Computed values

We ran r2SCANh on BaNd2ZnO5 (I4/mcm) and found that its electronic permittivity is 4.21.
We ran DFT-PBEsol on intermetallic Rh2TiSn (I4/mmm, no. 139) and found that its lattice constant a is 4.086 Å and its lattice constant c is 7.311 Å.
We ran CAM-B3LYP on chalcostibite copper antimony disulphide (at the r2SCAN+rVV10 geometry) and found that its computed band gap is 4.2 eV. Measurements on it find a band gap of 1.5 eV.
We ran revPBE+D3 on CaB3O3(OH)5·4H2O (P21/c) and found that its volume is 8 Å³/atom.
We ran PBE0 on orthorhombic SiP (Cmc21) and found that its formation energy is -0.2 eV/atom. Experiment gives it a formation enthalpy of -15 kcal/mol.
When green phase Y-211 is calculated with HSEsol (remark: in its own antiferromagnetic order), the magnetic moment is 0.0 μB/atom.
We ran revTPSS on AuCd-type MoPt and found that its formation energy is -0.3 eV/atom.
We ran DFT-PBE on Heusler Ni2ZrAl and found that its volume is 14 Å³/atom.
When CoBr2 (P-3m1) is calculated with DFT-PBEsol, the volume is 24 Å³/atom.
When CuH (P63mc) is calculated with HSEsol, the bulk modulus is 117 GPa. Measurements on it find a bulk modulus of 72.5 GPa (298 K, DAC XRD compression).
When intermetallic LaIr3 (R-3m, no. 166) is calculated with PET-MAD (a learned potential that was trained on r2SCAN), at its own relaxed structure and not DFT's, the formation energy is -0.5 eV/atom.
When α-TeO2 (P41212) is calculated with BLYP, the electronic permittivity is 5.13. In the lab, it shows an electronic permittivity of 5.38 (alpha, tetragonal paratellurite, single crystal, along c, 300 K, FT-IR reflectance).
We ran DFT (r2SCAN) on galena (PbS) (Fm-3m) and found that its formation energy is -0.7 eV/atom. As measured, it has a formation enthalpy of -100.4 kJ/mol (298 K).
We ran optB88-vdW on ytterbium iron oxide (YbFe2O4) (R-3m, no. 166) (remark: in its own antiferromagnetic order) and found that its magnetic moment is 0.0 μB/atom.
We ran BLYP on K2Mg(CO3)2 (dipotassium magnesium dicarbonate) (R-3m, no. 166) and found that its formation energy is -1.9 eV/atom.
We ran HSEsol on bct indium metal and found that its lattice constant a is 3.259 Å and its lattice constant c is 4.786 Å. In experiments on it, a = 3.253, c = 4.947 Å (In type, tI2, 298 K).